Simulation summary

| compound | space group | case | observed | method | remark | magnetic moment per atom [μB per atom] |
|---|---|---|---|---|---|---|
| Fe3Ga | Immm | +2% uniaxial strain along [010], other dimensions held | - | LDA | - | 1.34 |
| Ge4Ni2VZr | P4mm, No. 99 | at the lattice parameters of ZrTiNi2Ge4 | - | r²SCAN+rVV10 | - | 0.22 |
| CoFeSiV | F-43m, No. 216 | - | CoFeSiV (alloy, Fm-3m): saturation moment per atom 0.525 μB (film, 10 K, saturation magnetisation) | PBEsol+SOC | - | 0.48 |
| CoAlGe | P4/nmm | +2% biaxial strain in the (110) plane, other dimensions held | - | r²SCAN+rVV10 | - | 0.20 |
| Mn2CoSn | F-43m | -2.4% uniaxial strain along [111] | unstrained Mn2CoSn (F-43m): saturation moment per atom 0.745 μB (polycrystal, 5 K, SQUID) | optB88-vdW | - | 1.82 |
| CuO6V2 | P-1, No. 2 | +0.5% uniaxial deformation along [001] | - | rev-vdW-DF2+U | - | 0.11 |
| C6CrTa2Ti2V | C2, No. 5 | - | - | r2SCAN | doubtful | 0.10 |
| F6GaInMn | P312, No. 149 | -3% equibiaxial strain in (0001) | - | r²SCAN+rVV10 | - | 0.56 |
| ilmenite NiO3Ti | R-3, No. 148 | - | saturation moment per atom 0.446 μB (in a saturating field, 1.5 K, pulsed-field magnetisation) | B3LYP | not the ground state | 0.40 |
| Ba2FeO6Zr | Fm-3m, No. 225 | - | - | r2SCAN | - | 0.40 |
| AlB2Mn2 MAB phase | Cmmm, No. 65 | +1% equibiaxial strain in (001) | - | r²SCAN+rVV10 | - | 0.20 |
| CoMn | Pm-3m, No. 221 | - | - | HISS | - | 3.07 |
| IrO4W | I41md, No. 109 | - | - | HSE06 | - | 0.17 |
| AsFe4Sb | Imma, No. 74 | - | - | HSE06 | - | 2.03 |
| Nd2Ni2GeSi | P-6m2 | - | - | r2SCAN | - | 1.11 |
| Mg2CoZn2Cd | C2/m | - | - | HSE06 | - | 0.30 |
| Lu2CoNi3 | R-3m | - | - | r2SCAN | - | 0.32 |
| CuGeMn2 | P4/mmm, No. 123 | - | - | r²SCAN+SOC | - | 1.59 |
| NiPTa | P-6m2, No. 187 | at the lattice parameters of HfNiP | - | rSCAN | - | 0.00 |
| L12 Pd3V | - | +2.4% equibiaxial strain in (111) | - | r²SCAN+SOC | not the ground state | 0.36 |
| Ir2O8TaV | Immm, No. 71 | - | - | HSE06 | - | 0.00 |
| L10 NiFe | P4/mmm | +2.4% shear strain between [001] and [100] | unstrained NiFe (alloy, Fm-3m): saturation moment per atom 1.64 μB (magnetic induction) | r²SCAN+SOC | - | 1.76 |
| 1T-VSe2 | P-3m1 | - | - | r²SCAN+rVV10 | - | 0.36 |
| AuCrS2 | R-3m, No. 166 | - | - | r2SCAN | - | 0.00 |
| C2N2NiSe2 | C2/m, No. 12 | - | - | HSE06 | - | 0.29 |
| FeGe2 | I4/mcm, No. 140 | +0.8% equibiaxial strain in (110) | - | LDA | - | 0.38 |
| Heusler Co2ScSn | - | - | saturation moment per atom 0.255 μB (at 4.2 or 5 K) | LDA | - | 0.25 |
| Fe3In | Pm-3m, No. 221 | - | - | optB86b-vdW | - | 1.75 |
| C2Hf3MoN4Zr2 | Amm2, No. 38 | - | - | PBEsol | - | 0.04 |
| Fe2Ge4IrRuSr2 | C222, No. 21 | - | - | PBEsol | - | 0.23 |
| Co2In3Nb3 | P-62m, No. 189 | - | - | r2SCAN | - | 0.29 |
| Co3Nb2O8 | P-1 | - | - | vdW-DF-cx | - | 0.69 |